{"formula": "TiNb", "sg": "P4/mmm", "xc": "PBEsol", "cell volume per atom [Å³/atom]": 16.9}
{"formula": "BaNi₃", "sg": "R3̄m", "xc": "PBEsol", "cell volume per atom [Å³/atom]": 18.7}
{"formula": "Y₂Sb", "sg": "P4/nmm", "xc": "PBEsol", "cell volume per atom [Å³/atom]": 27.2}
{"formula": "bismuth oxyselenide", "sg": "C2/c", "xc": "PBEsol", "cell volume per atom [Å³/atom]": 19.3, "experiment": "Bi2O2Se (I4/mmm): volume = 18.49 Å³/atom (diffraction)"}
{"formula": "LuScV₂O₈", "sg": "I4̄", "xc": "r²SCAN", "cell volume per atom [Å³/atom]": 10.9}
{"formula": "AgBiSF₂", "sg": "Cmcm", "xc": "HSE06", "cell volume per atom [Å³/atom]": 20.3}
{"formula": "Rh₂Ni₂AsP", "sg": "P4mm", "xc": "r²SCAN", "cell volume per atom [Å³/atom]": 12.5}
{"formula": "Zr₂In₃", "sg": "P4/m", "xc": "HSE06", "cell volume per atom [Å³/atom]": 22.1}
{"formula": "La₈IrRuZn₆", "sg": "Cmmm", "xc": "r²SCAN", "cell volume per atom [Å³/atom]": 25.3}
{"formula": "TiRh₃In₂", "sg": "P4/mmm", "xc": "r²SCAN", "cell volume per atom [Å³/atom]": 16.0}
{"formula": "cesium calcium iodide", "sg": "R3̄c", "xc": "PBEsol", "cell volume per atom [Å³/atom]": 44.3}
{"formula": "Ta2RuAl3", "sg": "P63/mmc", "xc": "MACE-MPA-0 (machine-learned potential)", "cell volume per atom [Å³/atom]": 15.5}